Calculated properties

Q: What does TM give for HfW2NbSi4 (space group Pm, no. 6) (remark: doubtful: it includes the strain energy of another functional's geometry)?
A: The formation energy is -0.49 eV per atom.

Q: What does rSCAN give for SiSn (space group I212121) (remark: doubtful: it includes the strain energy of another functional's geometry)?
A: The formation energy is 0.13 eV per atom.

Task: estimate the r2SCAN result for HfTiSi2 (space group Pmn21).
Answer: formation energy -0.82 eV per atom

Q: What does r2SCAN+D4 give for BaMg3O4 (space group Pm-3m, no. 221)?
A: The formation energy is -2.30 eV per atom.

Q: What does PET-OMat-S (machine-learned potential) give for LaAl2In3Te6 (space group Cm, no. 8)?
A: The formation energy is -0.52 eV per atom.

Task: estimate the RPA@r2SCAN result for Ta2PtAl3 (space group P3m1, no. 156).
Answer: formation energy -0.26 eV per atom

Q: What does RPA@r2SCAN give for AuB (space group P-3m1, no. 164)?
A: The formation energy is 0.48 eV per atom.

Task: estimate the SevenNet-0 (machine-learned potential) result for Ba2ZnTe2F2 (space group P-4m2).
Answer: formation energy -2.34 eV per atom

Task: estimate the PBEsol result for InGaAlVAs4 (space group Pm).
Answer: formation energy -0.13 eV per atom

Q: What does HSE06 give for LaZrSi3 (space group P63/mmc) (remark: doubtful: it includes the strain energy of another functional's geometry)?
A: The formation energy is -0.76 eV per atom.

Q: What does SOGGA give for ZrTiSi (space group Fmmm, no. 69)?
A: The formation energy is -0.80 eV per atom.

Q: What does PET-MAD-S 1.6 (machine-learned potential) give for Mg2Zn4Se3S2Te (space group P1, no. 1)?
A: The formation energy is -1.05 eV per atom.

Q: What does HSE06 give for Ag4TiS4 (space group I-42m)?
A: The formation energy is -0.60 eV per atom.

Q: What does PET-OMAD-S (machine-learned potential) give for Ru7Ir (space group P-6m2, no. 187)?
A: The formation energy is -0.01 eV per atom.

Q: What does PET-OMAD-S (machine-learned potential) give for CdHg2S2Se (space group R3m, no. 160)?
A: The formation energy is -0.32 eV per atom.

Task: estimate the PBEsol result for Ru4Zn2SnGe (space group P4/mmm, no. 123).
Answer: formation energy -0.10 eV per atom

Q: What does PBEsol give for NiAu3In8 (space group Pm-3m, no. 221)?
A: The formation energy is -0.22 eV per atom.

Task: estimate the PET-OMat-S (machine-learned potential) result for β-ditantalum nitride.
Answer: formation energy -0.94 eV per atom
Experimentally, Ta2N (P-31m) has a formation enthalpy of -270.7 kJ/mol, or -0.9352 eV/atom (298.15 K, combustion bomb calorimetry).

Q: What does HSE06+D3(BJ) give for SnSSe (space group P3m1, no. 156) (remark: doubtful: it includes the strain energy of another functional's geometry)?
A: The formation energy is -0.50 eV per atom.

Q: What does r2SCAN give for Al4SnSiSe2 (space group I-4, no. 82)?
A: The formation energy is -0.32 eV per atom.

Q: What does r2SCAN give for LaIr2GeSi (space group I4mm, no. 107)?
A: The formation energy is -1.00 eV per atom.

Q: What does r2SCAN give for ScAgCuSi (space group F-43m, no. 216)?
A: The formation energy is -0.18 eV per atom.

Task: estimate the HSE06 result for PtGeSi (space group P4/nmm, no. 129) (remark: doubtful: it includes the strain energy of another functional's geometry).
Answer: formation energy -0.44 eV per atom

Q: What does PET-OMat-S (machine-learned potential) give for Hf3TiRh2 (space group P4mm)?
A: The formation energy is -0.60 eV per atom.